Calculated properties

Experiment gives SiO2 (P41212) a C33 of 42.4 GPa (single crystal, Brillouin scattering) and a C44 of 67.2 GPa (Brillouin scattering). DFT (LDA) gives α-cristobalite SiO2 in P41212 an elastic stiffness constant C33 of 49.65 GPa and an elastic stiffness constant C44 of 66.98 GPa. Measurements on Ni (Fm-3m) find an ordered moment of 0.6 μB (for Ni, reduced to saturation at 0 K) and a plasma energy of 4.88 eV (Drude fit by eye to infrared optical constants). Measurements on Ni (Fm-3m) find a product of resistivity and mean free path of 18.3 10⁻¹⁶ Ω m² (film, 295 K, by Fuchs' model, Fuchs-Sondheimer fit of resistivity against thickness). DFT-r2SCAN predicts that Ni has a near-Fermi-level density of states (DOS, window half-width ≈ 0.2 eV) of 1.321 states/eV per atom, a Fermi-surface average of vF of 3.338 10⁵ m/s, a spin polarisation in the vicinity of the Fermi level of -77.88 %, a highest spin moment of any atom of 0.736 Bohr magnetons, a Drude plasma energy ħω_p averaged over directions of 7.577 eV and a direction-averaged ρλ of 4.565 10⁻¹⁶ Ω m². DFT-PBEsol gives CrTiCN in Cm (+0.75% biaxial strain in the (001) plane) a volume per atom of 9 Å3/atom. Experimentally, As1 Be1 Li1 (P4/nmm) has a volume of 14.57 Å³/atom (diffraction). DFT-PBEsol gives As1 Be1 Li1 in No. 129 a volume per atom of 14 Å3/atom.